Simulation summary

| formula | symmetry | system | method | remark | result | experimental value |
|---|---|---|---|---|---|---|
| monoclinic Au₃Cu₂Ag | #12 | - | EAM (force field) | - | mean atomic volume 15 Å³/atom | - |
| monoclinic ordered PtSSe₀.₅Te₀.₅ | #6 | +2.25% shear strain between [010] and [100] | r²SCAN+D3(BJ) | - | lowest ω_opt(Γ) (< 0 if imaginary) 97.90 1/cm | - |
| monoclinic CdPb₂I₆ | #12 | on the lattice of MgPb2I6 | r²SCAN+rVV10 | without LO-TO splitting | maximum zone-center phonon frequency (no LO-TO splitting) 123 1/cm | - |
| hexagonal ordered BaZnSi₀.₅Ge₀.₅ | #187 | - | PBEsol | - | lowest ω_opt(Γ) (< 0 if imaginary) 65.36 1/cm | - |
| orthorhombic Co₃Al₂Ge₂ | #71 | +1% biaxial strain in the (100) plane, other dimensions held | PBEsol | - | lowest ω_opt(Γ) (< 0 if imaginary) 103.5 1/cm | - |
| rhombohedral SrMgSSe | #160 | - | PBEsol | - | ΔHf -1.7 eV per atom | - |
| monoclinic ordered Sr₂Zn₀.₅Cd₀.₅PAs | #6 | - | LDA | - | ΔHf -0.9 eV per atom | - |
| tetragonal SrAgPO₄ | #82 | on the lattice of CaAgPO4 | PBEsol | without LO-TO splitting | maximum zone-center phonon frequency (no LO-TO splitting) 1021 1/cm | - |
| hexagonal ordered W₀.₅Mo₀.₅S₂ | #187 | +4.5% biaxial strain in the (0001) plane | GFN1-xTB (tight binding) | doubtful: it relaxed to a cell whose proportions differ from the given one's by over 8% | strain energy 43.23 meV/atom; mean in-plane stress (negative in compression) 8.279 GPa | - |
| tetragonal calcium dihydride | #136 | - | SCAN+rVV10 | - | relative energy vs. the Pnma polymorph 136.6 meV/atom | - |
| tetragonal Mo₂Ir | #139 | - | PBEsol+DMFT | - | calculated band gap Eg 0.0 eV | - |
| Sr2HgO3 | I4/mmm | - | PBEsol | - | electron band mass 0.29 mₑ | - |
| trigonal Au₂AgSn₂ | #156 | - | PBEsol | - | density of states within about 0.2 eV of the Fermi energy 0.360 states/eV per atom; isotropically averaged Drude plasma energy 6.432 eV; intraband plasma energy for polarisation parallel to the basal plane 6.851 eV; free-carrier plasma energy in the c direction 5.498 eV; (ρλ)_avg over directions 12.61 10⁻¹⁶ Ω m²; ρλ figure of merit for basal-plane transport 11.29 10⁻¹⁶ Ω m² | - |
| Lu2Y2GaN5 | R-3m | - | r2SCAN | without LO-TO splitting | maximum zone-center phonon frequency (no LO-TO splitting) 604 1/cm | - |
| tetragonal W₂IrCo | #139 | on the lattice of W2IrRh | PBEsol | - | net magnetization 0.0 μ_B/atom | - |
| h-boron nitride | #194 | - | HSE06 | - | calculated smallest direct gap 6.016 eV | BN (hexagonal (layered), P63/mmc): smallest direct gap = 6.42 eV (film, 300 K, photocurrent excitation spectroscopy) |